| crystal | space group | system | method | computed band gap Eg [eV] | lab value |
|---|---|---|---|---|---|
| HfZrS4 | P2/m | sheet, 2 layers | HSE06@PBE | 1.96 | - |
| potassium chloride (KCl) | - | (001)-oriented surface, 9.3 Å film | DFT (PBE) | 5.12 | bulk KCl (rocksalt, Fm-3m): band gap = 8.4 eV |
| lanthanum yttrium oxide (LaYO₃) | P2₁/m | - | DFT (r2SCAN) | 4.41 | - |
| TaNbO5 | C2/m | - | DFT (r2SCAN) | 2.28 | - |
| AlB₂N₃ (100) surface | I-4m2 | 8.1 Å film | PW91 | 1.43 | - |
| GeO2 | P43212 | - | DFT (LDA) | 2.95 | GeO2 (rutile, P42/mnm): band gap = 4.6 eV |
| Cd3Se2S | Cmc21 | - | HSE06@PBE | 1.60 | - |
| tungsten germanide (WGe₂) | I4/mmm | (110)-oriented surface, 7.0 Å film | RPBE | 0.00 | - |
| Ti₂SnZrPb₂Sr₂O₁₂ | I4mm | - | PBEsol+U | 2.14 | - |
| zinc-blende SiGe | F-43m | (110) surface, 11.9 Å film, hydrogen-capped | HSEsol | 1.58 | Si0.5Ge0.5 (alloy, amorphous): optical gap = 1.43 eV (film, hydrogenated a-Si,Ge:H, about 50 at.% Ge, magnetron sputtered, Tauc plot) |
| Si | - | - | DFT (r2SCAN) | 0.81 | band gap = 1.1 eV (diamond cubic) |
| Sn₃S₄Se₂ | C2/m | atomically thin sheet, 1 layer | HSE06@PBE | 1.65 | - |
| magnesium zinc oxide (Mg₃Zn₂O₅) | C2/m | (100)-oriented surface, 12.9 Å film | TPSS | 0.00 | - |
| Li-Sn compound Li₂Sn₅ | P4/mbm | (100)-oriented surface, 15.3 Å film | RPBE | 0.00 | - |
| w-BN | - | - | HSE06@PBE | 6.58 | BN (h-BN, P63/mmc): band gap = 5.9 eV (approximate) |
| ScInN2 | P4/mmm | (110) surface, 11.4 Å film | DFT (r2SCAN) | 0.37 | - |